DFT results

compound	symmetry	case	experiment	method	volume [Å³ per atom]
CoPdNi2	R3m, No. 160	-1.2% biaxial strain in the (0001) plane	-	GGA-PBEsol	11
RbCsPtF6	P312, No. 149	-	-	SevenNet-0 (machine-learned potential)	23
rock-salt CdSe	-	+2% biaxial strain in the (001) plane	unstrained CdSe (P63mc): volume = 28.05 Å³/atom (diffraction)	r2SCAN+D3(BJ)	23
Ta2Pd	P4/nmm, No. 129	-	-	PET-OMAD-S (machine-learned potential)	17
PtCoO2	R-3m	-	-	GGA-PBEsol	10
Cd5ZnSeS3Te2	Cm, No. 8	-2% biaxial strain in the (010) plane	-	GGA-PBEsol	27
Mg4Zn2S4TeSe	Cm, No. 8	-	-	PET-OMat-S (machine-learned potential)	24
BaPdLi2	R-3m, No. 166	-	-	r2SCAN+SOC	25
Al4NAs2P	R3m, No. 160	-	-	GFN1-xTB (tight binding)	19
Ir4Ni	R-3m, No. 166	-	-	GGA-PBEsol	13
CdZn3TeSe3	Pm, No. 6	-	-	r²SCAN	26
Ba3Ca3Bi2SbH3	R32, No. 155	-	-	MACE-MPA-0 (machine-learned potential)	30
InGa2Te2	R3m, No. 160	-	-	GGA-PBEsol	26
BaPtSn3	I4mm, No. 107	-	-	GGA-PBEsol	26
MgGa2GeN4	I-42m, No. 121	-	-	r²SCAN	12
Ba2SrAs2	P-3m1, No. 164	-0.75% biaxial strain in the (0001) plane	-	DFT-LDA	34
GeAsSe	Pnna, No. 52	-	volume = 24.94 Å³/atom (diffraction)	PET-OMat-S+D3(BJ) (machine-learned potential)	25
Cd3Hg5S6Se2	P3m1, No. 156	-	-	r2SCAN+rVV10+SOC	26
cubic InN	-	+2.4% uniaxial strain along [111]	unstrained InN (P63mc): volume = 15.39 Å³/atom (diffraction)	r2SCAN+D4	16
YAgSSe	Cmm2, No. 35	-	-	rMS-RPBEl	24
C2Cl4S2	P21/c, No. 14	at 3 GPa	-	PET-OMat-S+D3(BJ) (machine-learned potential)	19
RuGaGe	F-43m	-	-	OFR2	17
SrCa4CdSe6	C2/m, No. 12	-2.4% biaxial strain in the (010) plane	-	r2SCAN+SOC	26
InGaAl2N4	R-3m, No. 166	-1% biaxial strain in the (0001) plane	-	GGA-PBEsol	9
MgHg5Se2Te4	Cm	at 2 GPa	-	r2SCAN+rVV10	31
SrZn2Ga3	P6/mmm, No. 191	-	-	DFT-LDA	18
CaMgO2	P3121	-	-	GGA-PBEsol	14
BaPtGa	P63/mmc	-	-	MS2	26
HfSe	F-43m, No. 216	-	-	GGA-PBEsol	26
BaPbO3	R3m, No. 160	-	BaPbO3 (C2/m): volume = 15.47 Å³/atom (diffraction)	HISS	15
bct Sn	I4/mmm, No. 139	-	volume = 29.51 Å³/atom (diffraction)	DFT-LDA	25
Nb3Au2	I4/mmm, No. 139	-	volume = 17.34 Å³/atom (diffraction)	r²SCAN	18